HfSi7 (space group Fm-3m)
functional: r²SCAN+SOC
mean atomic volume: 14.7 Å³ per atom

CsPbBr3 (space group I4/mcm), (110) biaxial strain, ε = -0.8%
functional: DFT-r2SCAN
mean atomic volume: 40.3 Å³ per atom
lab value: unstrained CsPbBr3 (Pnma): volume = 39.83 Å³/atom (diffraction)

RuPb2 (space group I4/mcm), at 4.5 GPa
functional: PET-MAD-S 1.6 (machine-learned potential)
mean atomic volume: 21.1 Å³ per atom

ordered Rb0.5K0.5NbO3 (space group I4mm)
functional: DFT-r2SCAN
mean atomic volume: 13.4 Å³ per atom

IrPt (space group Pmma)
functional: DFT-r2SCAN
mean atomic volume: 14.8 Å³ per atom

NbRuCuAl (space group F-43m)
functional: TPSS
mean atomic volume: 14.4 Å³ per atom

3C-SiC (space group F-43m), +0.5% biaxial strain in the (111) plane
functional: CAM-B3LYP
mean atomic volume: 10.4 Å³ per atom
lab value: unstrained SiC (F-43m): volume = 10.35 Å³/atom (diffraction)

NbAs2 (space group C2/m), (100) biaxial strain, ε = -1.5%
functional: DFT-r2SCAN
mean atomic volume: 17.8 Å³ per atom
lab value: unstrained NbAs2 (C2/m): volume = 18.01 Å³/atom (295 K, diffraction)

r-BN (space group R3m), uniaxial strain ε = -2% along [11-20]
functional: DFT (LDA)
mean atomic volume: 8.5 Å³ per atom
lab value: unstrained BN (F-43m): volume = 5.91 Å³/atom (diffraction)

CdAl4Sb4Te (space group R3m)
functional: PET-OMAD-S (machine-learned potential)
mean atomic volume: 30.0 Å³ per atom

BeO (space group P4_2/mnm)
functional: SevenNet-0 (machine-learned potential)
mean atomic volume: 7.3 Å³ per atom
lab value: volume = 6.97 Å³/atom (diffraction)

BaLaAuS2Se (space group Cmcm)
functional: PET-MAD-S 1.6 (machine-learned potential)
mean atomic volume: 27.5 Å³ per atom

BaZn2Al (space group R-3m)
functional: PET-MAD-S 1.6 (machine-learned potential)
mean atomic volume: 25.2 Å³ per atom

Sr2InTaO6 (space group Fm-3m)
functional: DFT-PBEsol
mean atomic volume: 13.6 Å³ per atom
lab value: volume = 13.84 Å³/atom (diffraction)

ordered Hg0.25Cd0.75O (space group Pmmm)
functional: DFT-HSE06
mean atomic volume: 13.3 Å³ per atom

MgZn4O5 (space group I-4m2)
functional: DFT (LDA)
mean atomic volume: 11.4 Å³ per atom

Cu2CdSnSe3S (space group Cm)
functional: DFT (LDA)
mean atomic volume: 23.1 Å³ per atom

Pb2TiNbO6 (space group P4/mmm)
functional: PBEsol+U
mean atomic volume: 12.7 Å³ per atom

LaPbSbO6 (space group P312)
functional: DFT-PBEsol
mean atomic volume: 14.8 Å³ per atom

In3GaP3Sb (space group R3m), -1.5% uniaxial strain along [1-100]
functional: r²SCAN+SOC
mean atomic volume: 26.3 Å³ per atom

Nb3C2 (space group P4/mbm)
functional: AM05
mean atomic volume: 11.8 Å³ per atom

YFeSi (space group P4/nmm)
functional: DFT-HSE06
mean atomic volume: 17.4 Å³ per atom

W2TiAl (space group P4_2/mmc)
functional: TM
mean atomic volume: 15.5 Å³ per atom

Sc3HgGa2 (space group P4/mmm)
functional: DFT-PBEsol
mean atomic volume: 19.0 Å³ per atom